| Crystal | Space group | Method | Calculated energy band gap [eV] | experiment |
|---|---|---|---|---|
| defect chalcopyrite HgIn2Te4 | I-4 | GW (G0W0@r2SCAN) | 1.45 | band gap 0.86 eV |
| SrMg2As2 | P-3m1 | hybrid DFT (HSE06) | 1.95 | - |
| RaGaAlO4 | P321 | hybrid DFT (HSE06) | 4.92 | - |
| Li2Ba2Pb7(P4O13)2(P2O7)2 | No. 2 | hybrid DFT (HSE06) | 5.45 | - |